Formula; Space group; System; Theory; Remark; Formation energy [eV per atom]; expt.
MnAuCs2Cl6; P-3m1; -; DFT-r2SCAN; doubtful: it includes the strain energy of another functional's geometry; -1.50; -
Ag3Ti5; Amm2; -; DFT-PBEsol; -; -0.01; -
ordered AlP0.25As0.75; Cm; -; DFT-r2SCAN; -; -0.66; -
PtIrW2; Pmm2; -; DFT-r2SCAN; -; -0.28; -
Al6Ta3Hf3C10; P-3m1; -; DFT-r2SCAN; doubtful: it includes the strain energy of another functional's geometry; -0.60; -
ordered Ge0.75Si0.25; C2/m; -; DFT-r2SCAN; doubtful: it includes the strain energy of another functional's geometry; 0.02; -
PtCo2VSi2; P2_1/m; -; DFT-PBEsol; -; -0.62; -
Sn2TiS6; P-3m1; -; PBE+D3(BJ); -; -0.81; -
GaY2BAs4; Pm; -; DFT-PBEsol; -; -0.57; -
Sn3Si3C2Ge4; Pmm2; -; DFT (LDA); doubtful: it includes the strain energy of another functional's geometry; 0.40; -
Ag2NaPS4; P-42_1m; -; DFT-PBE; doubtful: it includes the strain energy of another functional's geometry; -0.36; -
CoMoSi4; R-3m; -; DFT-PBE; doubtful: it includes the strain energy of another functional's geometry; -0.22; -
PdIrCr6; P-6m2; -; DFT-PBEsol; -; 0.15; -
ZnCd5S2Se4; P3m1; -; DFT-PBE; doubtful: it includes the strain energy of another functional's geometry; -0.62; -
InSbSeTe2; Imm2; -; DFT-PBE; -; -0.11; -
Ti5HfN6; P-6m2; -; AM05; doubtful: it includes the strain energy of another functional's geometry; -1.96; -
Hf3GeO8; P4/mmm; -; DFT-PBE; -; -2.71; -
In4O4SeTe; C2/m; -; MACE-MPA-0 (machine-learned potential); -; -1.19; -
Al9NbTaTi; Fmm2; -; DFT-PBEsol; doubtful: it includes the strain energy of another functional's geometry; -0.39; -
ZrTiPb2O6; P4/mmm; -; DFT-PBE; -; -2.35; -
In3GaAl2N6; Cm; -; PBE+D2; doubtful: it includes the strain energy of another functional's geometry; -0.54; -
PtSb; F-43m; -; WC; doubtful: it includes the strain energy of another functional's geometry; -0.04; PtSb (P63/mmc): formation enthalpy -105 kJ/mol (298.15 K, direct synthesis calorimetry)
β-Si3N4; -; -; PBE+D4; doubtful: it includes the strain energy of another functional's geometry; -1.22; formation enthalpy -828 kJ/mol (powder, 298.15 K, fluorine combustion calorimetry)
Ta2NbV2C5; Cm; -; DFT-PBE; -; -0.55; -
Al2GaB2N5; R3m; R3m ordering, 12% unlike pairs; SevenNet-l3i5 (machine-learned potential); -; -0.81; -
SnGe2C3; Cm; -; revPBE; doubtful: it includes the strain energy of another functional's geometry; 0.56; -
antiperovskite PbSr3O; Pm-3m; -; DFT-r2SCAN; -; -1.68; -
Al2TiAg; P-6m2; -; DFT-PBE; -; -0.22; -
FeCoTi4O8; F-43m; -; DFT-PBEsol; doubtful; -2.36; -
Zn2HgCd3Te6; Cm; -; PET-OMAD-S (machine-learned potential); -; -0.33; -
Hf3Si3N8; Pm; -; PET-OMat-S (machine-learned potential); -; -1.14; -
CoIrRuW; Pmmm; -; MACE-MPA-0 (machine-learned potential); -; -0.13; -